Compound, Symmetry, Case, Theory, Result, lab value
Cd2Ge2Sb3P, C2, -, PET-MAD-S 1.6 (machine-learned potential), ΔHf -0.03 eV atom⁻¹, -
Ga2Al5P4As3, R3m, -, r2SCAN, average electron effective mass 0.34 m_0, -
monoclinic Cr5Te8, C2/m, -, LAK, magnetic moment 1.11 Bohr magnetons per atom, "CrTe1.6 (alloy, C2/m): saturation moment per atom = 0.9231 μB (saturation magnetization)"
HfZrTi2N4, R3m, under an applied pressure of 3 GPa, OFR2, N(E) within ~0.2 eV of EF 0.344 states/eV per atom, -